[r²SCAN+rVV10] Zn₂Ag₂Cu₂Y (Imm2): density of states within about 0.4 eV of the Fermi level = 0.406 states/eV per atom, energy of mixing from YCu4Zn2 and YAg4Zn2 in the I4/mmm structure = 30.63 meV/atom
[r2SCAN] Ga₂Ag₂GeO₆ (C2/m), P = 6 GPa: volume = 11.9 Å³ per atom
[SevenNet-l3i5 (machine-learned potential)] 10H-ZnS, -2.4% (0001) biaxial strain: energy relative to the unstrained cell = 10.56 meV/atom, mean in-plane stress, positive in tension = -3.588 GPa
[PET-OMAD-S (machine-learned potential)] Ta4As3P5 (P1): transverse speed of sound in a polycrystal = 3.228 km/s, elastic Debye temperature = 419.5 K
[r2SCAN] ordered Mg₀.₅Cd₀.₅S₀.₇₅Se₀.₂₅ (Cm): static dielectric constant = 7.7
[HSE06] Li2CaThTe4 (P2/m): lowest optical phonon at the zone centre (negative if imaginary) = 47.17 cm⁻¹
[r2SCAN] Sn₃Mg₂S₃Se₂ (R3̄m): lowest optical phonon at the zone centre (negative if imaginary) = 17.74 cm⁻¹
[LDA] MoZnO₄ (I4₁/a) (remark: doubtful: it relaxed to a cell whose proportions differ from the given one's by over 8%): calculated band gap = 1.24 eV; vs measured: MoZnO4 (wolframite, P2/c): band gap = 3.22 eV
[HSE06] ordered Cr₃Al₀.₅Ga₀.₅N (Fm3̄m): density of states within about 0.2 eV of the Fermi level = 0.640 states/eV per atom
[WC] Ga₃AgCa (I4̄m2): density of states within about 0.2 eV of the Fermi level = 0.341 states/eV per atom
[PBEsol] ordered Ga₀.₄Al₀.₆N (R3m): volume = 10.8 Å³ per atom
[PBEsol] Cu₂GeSTeSe (P2₁), in the unit cell of Cu₂SnSTeSe (remark: without LO-TO splitting): highest zone-center phonon = 271 cm⁻¹
[PBEsol] ordered Ti₀.₅Zr₀.₅SnSb (P4mm): lowest optical phonon at the zone centre (negative if imaginary) = 75.04 cm⁻¹
[TASK] InBa₅ (P4/mmm), -1.2% (100) biaxial strain: density of states within about 0.2 eV of the Fermi level = 1.096 states/eV per atom
[PET-OMat-S (machine-learned potential)] CdPdPt (C2/m): lowest optical phonon at the zone centre (negative if imaginary) = 79.97 cm⁻¹
[r2SCAN] SnTaSi₂CGe₃ (Cm): density = 5.829 g/cm³, mean distance to the nearest neighbour = 2.197 Å, lattice constant a = 12.77 Å, lattice constant b = 3.836 Å, lattice constant c = 6.939 Å, β of the conventional cell = 100.9 °
[PBEsol] Sr3VO4 (P2/c): transverse speed of sound in a polycrystal = 3.474 km/s, elastic Debye temperature = 470.6 K, hole mass (harmonic mean over directions) = 3.782 m_e
[r2SCAN] Mo₂N (P3̄1m), in the unit cell of Nb₂N: mean distance to the nearest neighbour = 2.134 Å, mean distance from the Mo site to its 3 nearest neighbours = 2.156 Å
[PBEsol] ilmenite (FeTiO₃): volume = 10.1 Å³ per atom; vs measured: volume = 10.53 Å³/atom (diffraction)
[MVS] ZnSe₂C₂O₆F₆ (R3̄): calculated band gap = 4.59 eV
[optB88-vdW] CrC₄ (P4/mnc): magnetic moment = 0.47 μB per atom
[PBEsol+D3(BJ)] KGeO₆I (P312): lowest optical phonon at the zone centre (negative if imaginary) = 118.4 cm⁻¹, mean electronic relative permittivity = 3.175, long-wavelength refractive index (mean over directions) = 1.782, birefringence (extraordinary less ordinary index) = -0.292
[PET-OMat-S (machine-learned potential)] ordered RbNaSe₀.₅Te₀.₅ (P4mm): lowest optical phonon at the zone centre (negative if imaginary) = 51.19 cm⁻¹
[PBEsol] ZrGeO₄ (Cmmm) (remark: without LO-TO splitting): highest zone-center phonon = 781 cm⁻¹; vs measured: ZrGeO4 (I41/a): highest zone-centre phonon = 802 cm⁻¹ (powder, Raman spectroscopy)
[HSE06] CdNi₂Sr (R3̄m): volume = 21.4 Å³ per atom
[PET-MAD-S 1.6 (machine-learned potential)] CSi₃ (Cm): lowest optical phonon at the zone centre (negative if imaginary) = 153.1 cm⁻¹
[PBEsol+D3(BJ)] In3AlAs2P2 (Cmm2): volume = 24.6 Å³ per atom
[PBEsol] InKCs₂BrCl₃ (Pm): electron effective mass = 0.64 electron masses
[WC] Ru₂Ta (P6₃/mmc): density of states within about 0.2 eV of the Fermi level = 0.947 states/eV per atom
[PBEsol] KCsS (R3̄m), in the unit cell of CsRbS: lowest optical phonon at the zone centre (negative if imaginary) = 44.92 cm⁻¹
[r2SCAN] Ba₂H₃Br (P3̄m1), in the unit cell of Ba₂H₃I (remark: without LO-TO splitting): highest zone-center phonon = 861 cm⁻¹
[r2SCAN] InCdCrF₆ (P312), in the unit cell of MoCdInF₆: lowest optical phonon at the zone centre (negative if imaginary) = 39.31 cm⁻¹